Computed values

Al₂Zr₅O₁₃ in P2/m by r²SCANh -> static relative permittivity 13
Lu2W3O12 in Pbcn by r²SCAN -> static relative permittivity 6
W₃Si₂O₁₃ in P-1 by r²SCAN+U -> static relative permittivity 41
LiVO3 in P21/c by r²SCAN -> static relative permittivity 10 [expt.: LiVO3 (C2/c): static permittivity 20 (single crystal, along c)]
TlBiTe2 in P63/mmc by r²SCAN+rVV10 -> static relative permittivity 80
Gd₃Y₁₃O₂₄ in P1 by r²SCAN, with HSE06's ε∞ -> static relative permittivity 13
Mn₆Ti₅Ge₇O₃₀ in P-1 by r²SCAN+U, with HSE06's ε∞ -> static relative permittivity 26
NiV₂O₆ in P2₁/c by r²SCAN+U, with HSE06's ε∞ -> static relative permittivity 23
Cu2SiO3 in Pmmn by r²SCAN+U+rVV10 -> static relative permittivity 11
Hf2TiO6 in P21/c by r²SCAN -> static relative permittivity 22
ScCr2Nb3O12 in P2/c by PBEsol+U -> static relative permittivity 25
LiBi3S5 in P-1 by r²SCAN+rVV10 -> static relative permittivity 97
AlNb3O6 in P6322 by r²SCAN -> static relative permittivity 13
CaAlO(BO₃) in Pccn by r²SCAN -> static relative permittivity 7
Ti₂PoO₆ in Pbcn by r²SCANh -> static relative permittivity 120
rucklidgeite (PbBi2Te4) in R-3m by r²SCAN+rVV10 -> static relative permittivity 88
Ca7Si16O39 in R3 by r²SCAN -> static relative permittivity 5
La4MgAl2SiO12 in R-3 by r²SCAN -> static relative permittivity 29
Ba3SiO5 in I4/mcm by r²SCAN -> static relative permittivity 23
Tl₂AgInSb₂Te₂Se₄ in P-3m1 by r²SCAN -> static relative permittivity 99
zinc-blende BP in F-43m by HSE06 -> static relative permittivity 8 [expt.: static permittivity 11 (cubic, 298 K)]
CuB₂O₄ in I-42d by r²SCAN+U, with HSE06's ε∞ -> static relative permittivity 6 [expt.: static permittivity 5.3 (tetragonal, ceramic, 293 K, terahertz time domain spectroscopy)]
SnTa₂MoSe₃S₃ in P-1 by r²SCAN -> static relative permittivity 31
ZnAl₃SiN₅ in Cm by r²SCAN -> static relative permittivity 9
Sr₂TiTa₂MoO₁₂ in P3 by HSE06 -> static relative permittivity 19
AgAuCl₂ in R-3m by HSEsol -> static relative permittivity 6
cinnabar-type HgSe in P3₁21 by HSEsol -> static relative permittivity 27 [expt.: HgSe (phase not stated): static permittivity 25.6 (298 K, at 10 kHz to 1 MHz)]
NaBa₄Be₂Zr₂B₆O₁₈ICl₂ in P4₂nm by r²SCAN -> static relative permittivity 10
SrB₂O₄ in Pbcn by r²SCAN -> static relative permittivity 6
Gd₂Hf₄O₁₁ in Cm by r²SCAN, with HSE06's ε∞ -> static relative permittivity 20
CuHgTeI in Pmma by HSE06+D3 -> static relative permittivity 11
Ga₄V₂O₁₁ in P2₁3 by r²SCAN -> static relative permittivity 8